* InSiS [P-3m1, trigonal]: r²SCAN+rVV10 calculated density 3.98 g cm⁻³, decomposition energy (negative if stable) 32 meV/atom, cohesive energy (E_coh) 3.95 eV/atom
* Tl2Bi2Te [R-3m, rhombohedral]: r2SCAN E_form -0.19 eV/atom
* KRuO3 [R-3, rhombohedral]: HSE06 calculated lowest direct bandgap 2.20 eV
* MgSiF6 [R-3]: DD-r²SCANH bandgap difference (lowest direct − fundamental, DD-r2SCANH) 0.00 eV
* Bi2Se2S [Pnma, orthorhombic], (1 0 0) slab: r²SCAN+rVV10 surface energy γ 0.25 J m⁻²
* Bi3NbO5 [Pca21, orthorhombic]: r²SCAN+rVV10 E_form -1.72 eV/atom
* PbCrO4 [P21/c, monoclinic]: HSE06 calculated VBM–CBM gap 2.75 eV; vs measured: band gap = 2.3 eV (monazite, monoclinic P21/n, optical absorption)
* Sr4Ni2O7 [C2/m], (100) surface: r2SCAN surface energy γ 0.68 J m⁻²
* FeTaO4 [I41/a]: r2SCAN net magnetic moment μ 0.00 μ_B/atom
* AlTi4Mo16S32 [P-43m, cubic]: r2SCAN B0 98 GPa
* SrTiCu [P4mm, tetragonal]: r2SCAN net magnetic moment μ 0.00 μ_B/atom
* Mn7As3 [C2, monoclinic]: r²SCAN+rVV10 net magnetic moment μ 0.03 μ_B/atom